Computed values

1. NaBF4 (Pmn21): r²SCAN atomic volume 11.8 Å^3/atom; vs lab value: NaBF4 (Cmcm): volume 12.11 Å³/atom (diffraction)
2. monoclinic NaAgF3 (Cc, No. 9): r²SCAN magnetic moment per atom 0.00 μ_B/atom